Within r²SCAN, Ba2Ca3O5 (P-3m1) is found to have a volume per atom of 16.3 Å^3/atom.
Within r²SCAN, Ba2Y2S5 (C2/m) is found to have a volume per atom of 28.0 Å^3/atom.
GaCrGeS5 (No. 1) was studied in r2SCAN+rVV10, where its volume per atom equals 20.8 Å^3/atom.
Within r²SCAN, Mg4Si (No. 114) is found to have a volume per atom of 21.6 Å^3/atom.
Within r2SCAN+rVV10, BaSnS3 (No. 62) is found to have a volume per atom of 24.4 Å^3/atom.
ZnHf2O5 (Cc) was studied in r²SCAN, where its volume per atom equals 11.4 Å^3/atom.
BaAuGaSe3 (No. 20) was studied in r²SCAN, where its volume per atom equals 28.3 Å^3/atom.
Within r2SCAN+U, Mn2Fe4O9 (C2/c) is found to have a volume per atom of 10.2 Å^3/atom.
CrGe2O6 (Fdd2) was studied in r2SCAN+U, where its volume per atom equals 9.4 Å^3/atom.
KBaLaScInN4 (No. 129) was studied in r²SCAN, where its volume per atom equals 19.6 Å^3/atom.
CrHfNSe2 (P321) was studied in r2SCAN+rVV10, where its volume per atom equals 17.3 Å^3/atom.
Within r²SCAN, LaTa2NbN6 (No. 119) is found to have a volume per atom of 14.2 Å^3/atom.
Ga2Sn2O3 (No. 147) was studied in r2SCAN+rVV10, where its volume per atom equals 17.1 Å^3/atom.
Within r²SCAN, Ba2MoN2 (No. 18) is found to have a volume per atom of 28.4 Å^3/atom.
Within r²SCAN, Fe3CoAl6 (P4/mmm) is found to have a volume per atom of 12.3 Å^3/atom.
Within r²SCAN, BeGa2SiN4 (No. 7) is found to have a volume per atom of 9.8 Å^3/atom.
TiMn3RuP4 (No. 11) was studied in r2SCAN+rVV10, where its volume per atom equals 13.6 Å^3/atom.
Within r2SCAN+rVV10, TiP (P63/mmc) is found to have a volume per atom of 15.7 Å^3/atom.
Within r2SCAN+rVV10, AgGa4P3Se2 (No. 5) is found to have a volume per atom of 21.7 Å^3/atom.
Within r2SCAN+rVV10, Mn2HfSe4 (No. 15) is found to have a volume per atom of 22.2 Å^3/atom.
Bi4Te5 (No. 160) was studied in r2SCAN+rVV10, where its volume per atom equals 35.2 Å^3/atom.
Within r2SCAN+rVV10, AuZn2Bi (No. 8) is found to have a volume per atom of 20.1 Å^3/atom.
In the lab, MnSeO3 (Pnma) shows a volume of 12.33 Å³/atom (diffraction). Within r2SCAN+U, manganese(II) selenite (No. 62) is found to have a volume per atom of 12.4 Å^3/atom.
Within r2SCAN+rVV10, ScNbSe4 (P1) is found to have a volume per atom of 24.4 Å^3/atom.
Cs4CuGaTe4 (No. 2) was studied in r2SCAN+rVV10, where its volume per atom equals 42.8 Å^3/atom.
LiBe4In4Al5Si6N20 (No. 7) was studied in HSE06, where its volume per atom equals 10.2 Å^3/atom.
Within r²SCAN, Cu12Fe17RuO40 (P-1) is found to have a volume per atom of 10.5 Å^3/atom.
Within r2SCAN+rVV10, Mg2MoSe3 (No. 2) is found to have a volume per atom of 20.6 Å^3/atom.
Within r²SCAN, Ca2CuTeO6 (No. 14) is found to have a volume per atom of 11.8 Å^3/atom.
RbInGeCl6 (No. 14) was studied in r²SCAN, where its volume per atom equals 30.1 Å^3/atom.
Within LAK, Ca2AuRuO6 (No. 74) is found to have a volume per atom of 13.4 Å^3/atom.
TiTa2W2B4C3 (P-6m2) was studied in PBEsol, where its volume per atom equals 9.7 Å^3/atom.